Computed values

Al4SnZnO8 (space group C2/m), +1.5% biaxial strain in the (001) plane; HSE06@PBE; theoretical band gap: 1.4 eV
trigonal Te, -0.75% biaxial strain in the (11-20) plane; DFT (LDA); V/N: 32 Å3/atom [measured: unstrained Te (P3121): volume 33.94 Å³/atom (diffraction)]
Ta2CuAgO6 (space group R32); MACE-MPA-0 (machine-learned potential) (remark: without LO-TO splitting); highest-frequency Γ mode without LO–TO splitting: 850 cm-1
AlOCl (space group Pmmn), +1% uniaxial strain along [100]; PBE+D3; V/N: 15 Å3/atom [measured: unstrained AlOCl (Pmmn): volume 16.71 Å³/atom (diffraction)]
ReMo3S8 (space group Pmm2), -3% biaxial strain in the (010) plane; PBE+D3(BJ); a-axis lattice constant: 3.038 Å; b-axis lattice constant: 12.20 Å; lattice parameter c: 5.285 Å; calculated density: 6.194 g/cc; ⟨dNN⟩: 2.380 Å; shortest center-to-vertex distance in the Mo coordination polyhedron: 2.380 Å
Sn6C5Ge (space group P3m1); PET-OMAD-S (machine-learned potential) (remark: doubtful: it includes the strain energy of another functional's geometry); E_f: 0.7 eV/atom
half-Heusler SnNiZr (space group F-43m), +2% biaxial strain in the (001) plane, other dimensions held; DFT-PBEsol (remark: without LO-TO splitting); highest-frequency Γ mode without LO–TO splitting: 216 cm-1
TaVN2 (space group Amm2), +0.8% biaxial strain in the (001) plane; DFT (r2SCAN); density of states within about 0.2 eV of the Fermi energy: 0.075 states/eV per atom; energy difference ΔE with respect to the unstrained lattice: 2.903 meV atom⁻¹; mean biaxial stress (tension positive): 6.205 GPa